monoclinic CrPS4 (space group C2/m); DFT-r2SCAN; highest spin moment of any atom: 2.992 μ_B; vs measured: ordered moment 2.8 μB (for Cr, give or take 0.1, at 3 K, by neutron diffraction, on a powder)
tetragonal Fr2MgH4 (space group I4/mmm), neutral hydrogen self-interstitial, 35-atom supercell; DFT-r2SCAN (remark: doubtful: differences from other cells or methods may come from unequal k-meshes, smearings or other settings); highest spin moment of any atom: 0.744 μ_B
rhombohedral CrV2MoO6 (space group R3); r2SCAN+rVV10 (remark: not the ground state; doubtful); highest spin moment of any atom: 2.440 μ_B
MnSbS2Cl (space group Pnma); r2SCAN+rVV10 (remark: not the ground state); highest spin moment of any atom: 4.492 μ_B
tetragonal Y2CoZn (space group P4/mmm), (110) slab, 4.8 Å thick film; BLYP; highest spin moment of any atom: 0.000 μ_B
Pd3MnS4 (space group P42/m); DFT-HSE06; highest spin moment of any atom: 4.443 μ_B
AgCrP2S6 (space group P2/c), sheet, 2 layers; DFT-HSE06 (remark: not the ground state); highest spin moment of any atom: 2.976 μ_B
monoclinic Cs2MnCl4 (space group C2/m); optB88-vdW; highest spin moment of any atom: 4.474 μ_B; vs measured: Cs2MnCl4 (α (low-temperature, K2NiF4 type), I4/mmm): ordered moment 4.9 μB (for Mn, 4.2 K, neutron diffraction)